DFT results

Within GGA-PBEsol, hexagonal K$_3$In$_3$Bi$_2$ [#187] (remark: doubtful: the k-mesh, or the interpolation on it, may be too coarse) is found to have a volume of 36.5 Å³/atom. hexagonal Hf$_3$Zr$_5$N$_8$ [#187] (P-6m2 order with 12% unlike pairs) was studied in r²SCAN, where its volume equals 11.9 Å³/atom. Within GGA-PBEsol, trigonal Sn$_3$N$_4$ [#159] (-2.4% uniaxial strain along [1-100]) is found to have a volume of 16.8 Å³/atom. L12 FePd3 [Pm-3m] (+1.6% biaxial strain in the (110) plane) was studied in GGA-PBEsol, where its volume equals 14.3 Å³/atom. monoclinic Bi$_2$Sb$_2$Se$_3$Te$_3$ [#8] was studied in vdW-DF-C09, where its volume equals 30.5 Å³/atom. Cr2CN [R-3m] (spins alternating (11-20) planes) was studied in GGA-PBE, where its volume equals 8.7 Å³/atom. monoclinic LuGaAl$_2$O$_6$ [#8] was studied in GGA-PBEsol, where its volume equals 11.2 Å³/atom. Within PET-OMAD-S (machine-learned potential), tetragonal AgCuAl$_6$ [#123] (+0.8% biaxial strain in the (001) plane) is found to have a volume of 15.5 Å³/atom. HfSSe [P21/m] (-0.8% uniaxial strain along [001]) was studied in SevenNet-l3i5+D3(BJ) (machine-learned potential), where its volume equals 23.0 Å³/atom. Y2Sc4InN7 [R3m] was studied in PET-OMat-S (machine-learned potential), where its volume equals 12.6 Å³/atom. Within PET-OMat-S (machine-learned potential), Pt4Bi7Sb [R3] (+0.8% biaxial strain in the (0001) plane) is found to have a volume of 26.4 Å³/atom. Within GGA-PBE, trigonal GaAlN$_2$ [#156] (P3m1 order with 50% unlike pairs) is found to have a volume of 11.2 Å³/atom. Within r²SCAN, Ti2Ru3RhAl2 [P4/mmm] (-1% biaxial strain in the (001) plane) is found to have a volume of 13.8 Å³/atom. Within GGA-PBEsol, trigonal SnSi$_2$ [#164] is found to have a volume of 23.8 Å³/atom. Within GGA-PBE, orthorhombic TlInSeTe [#46] (-1% biaxial strain in the (010) plane) is found to have a volume of 32.3 Å³/atom. marcasite FeS$_2$ (+1% biaxial strain in the (001) plane) was studied in r²SCAN, where its volume equals 13.7 Å³/atom. In experiments on unstrained FeS2 (Pnnm), the volume is 13.61 Å³/atom (diffraction). Within PET-MAD-S 1.6 (machine-learned potential), rhombohedral Ti$_7$CN$_6$ [#166] is found to have a volume of 9.6 Å³/atom. LiC [Immm] (+2.4% biaxial strain in the (001) plane) was studied in GGA-PBEsol, where its volume equals 11.9 Å³/atom. Measurements on unstrained LiC (Immm) find a volume of 11.99 Å³/atom (diffraction). Within GGA-PBE, orthorhombic TiAlNb$_5$Ru$_7$ [#38] is found to have a volume of 15.5 Å³/atom. Within PET-OMAD-S (machine-learned potential), orthorhombic Ge$_3$Si$_3$N$_8$ [#44] (+0.75% uniaxial strain along [100]) is found to have a volume of 9.1 Å³/atom. Within GGA-PBE, PbSnSTe [R3m] is found to have a volume of 30.3 Å³/atom. Within PET-MAD-S 1.6 (machine-learned potential), monoclinic BeCd$_2$HgTe$_4$ [#6] is found to have a volume of 31.6 Å³/atom. rock-salt YBi was studied in LAK, where its volume equals 33.0 Å³/atom. trigonal TiNb$_2$S$_4$Se$_2$ [#164] was studied in PBE+D3(BJ), where its volume equals 19.0 Å³/atom.